Calculated properties

* orthorhombic Ta2NbN3 (Imm2, no. 44): r²SCAN density of states within about 0.4 eV of the Fermi level 0.058 states/eV per atom
* monoclinic Ni4SiGe3 (Pm, no. 6): GGA-PBEsol shortest distance from Si to its first shell of neighbours 2.262 Å, longest distance from Si to its first shell of neighbours 2.429 Å
* rhombohedral BaAl2HfO6 (R32, no. 155): GGA-PBE electron effective mass 0.51 m_e
* SnMoTe4, freestanding sheet: GGA-PBE work function 4.82 eV
* orthorhombic Cd4ZnTe5 (Imm2, no. 44), ε_biax = -3% in the (001) plane: r²SCAN lattice constant a 4.427 Å, lattice constant b 22.21 Å, lattice constant c 6.718 Å, density 5.798 g/cm³, mean distance to the nearest neighbour 2.745 Å, shortest distance from Te to its first shell of neighbours 2.639 Å
* tetragonal ScSi2NbO8 (I-4m2, no. 119): GGA-PBE hole mass (harmonic mean over directions) 2.568 m_e, shear modulus (Hill average) 100.5 GPa, Young's modulus (Hill average) 259.6 GPa, elastic constant C11 371.6 GPa, elastic constant C12 67.62 GPa
* hexagonal BaMoS3 (P63/mmc, no. 194): PET-OMat-S (machine-learned potential) (remark: without LO-TO splitting) highest zone-center phonon 355 cm-1
* cubic Tl2AgTiF6 (Fm-3m, no. 225): GGA-PBE lattice constant a 9.058 Å, density 6.065 g/cm³, mean distance to the nearest neighbour 2.247 Å, shortest distance from F to its first shell of neighbours 1.916 Å, longest distance from F to its first shell of neighbours 1.916 Å
* TlBr, freestanding sheet, +0.8% in-plane biaxial strain: HSE06@PBE ionization potential 6.14 eV
* rhombohedral NbSi7C8 (R3m, no. 160): SevenNet-l3i5 (machine-learned potential) bulk modulus 197 GPa
* Ni3Cu3Sn2 (R3m), at 5 GPa: GGA-PBE density of states within about 0.2 eV of the Fermi level 0.440 states/eV per atom
* orthorhombic CaTiO3 (Amm2, no. 38): GGA-PBEsol energy relative to the P4mm structure 4.84 meV/atom
* trigonal Nb3VC3Si (P3m1, no. 156): LDA calculated band gap 0.00 eV
* rhombohedral Sb, ε_[11-20] = -1%, uniaxial: WC (remark: doubtful) density of states within about 0.2 eV of the Fermi level 0.093 states/eV per atom
* tetragonal WSi2 (I4/mmm), -0.5% biaxial strain in the (001) plane: PET-OMat-S (machine-learned potential) volume 13.6 Å³/atom [experiment: unstrained WSi2 (I4/mmm): volume = 13.48 Å³/atom (diffraction)]
* fcc Ca: r2SCAN+D3(BJ) density of states within about 0.2 eV of the Fermi level 1.182 states/eV per atom, Drude plasma energy (mean over directions) 4.693 eV, resistivity times mean free path, ρλ (mean over directions) 12.50 10⁻¹⁶ Ω m²
* In2GaAlAs4 (I-4): GGA-PBEsol volume 25.3 Å³/atom
* trigonal MgCdZn2S4 (P3m1, no. 156): HSE06+D3(BJ) calculated smallest direct gap 2.798 eV
* orthorhombic CuHfTiAs3 (Pmm2, no. 25): LDA calculated band gap 0.00 eV
* tetragonal ZrS (P4/nmm, no. 129), ε_biax = +2% in the (100) plane: GGA-PBEsol calculated band gap 0.00 eV [experiment: unstrained ZrS (NaCl type, Fm-3m): band gap = 0 eV (a metal, no gap)]
* trigonal Cd4SSeTe2 (P3m1, no. 156): MACE-MPA-0 (machine-learned potential) lowest optical phonon at the zone centre (negative if imaginary) 23.21 cm⁻¹
* orthorhombic YGaAlN3 (Imm2, no. 44), ε_biax = +0.8% in the (001) plane: GGA-PBEsol volume 11.0 Å³/atom
* In2PAs (P-4m2), +3% biaxial strain in the (001) plane: revPBE volume 29.2 Å³/atom
* monoclinic Hf2TaNi2Si3 (Cm, no. 8), ε_biax = -2.4% in the (001) plane: GGA-PBE density of states within about 0.4 eV of the Fermi level 0.426 states/eV per atom